Calculated properties

2H-metallic silver
functional: SevenNet-l3i5 (machine-learned potential)
volume: 18 Å³/atom
experimental value: volume 17.81 Å³/atom (diffraction)

w-boron nitride in No. 186, -1% [1-100] uniaxial strain
functional: GFN1-xTB (tight binding)
volume: 6 Å³/atom
experimental value: unstrained BN (F-43m): volume 5.91 Å³/atom (diffraction)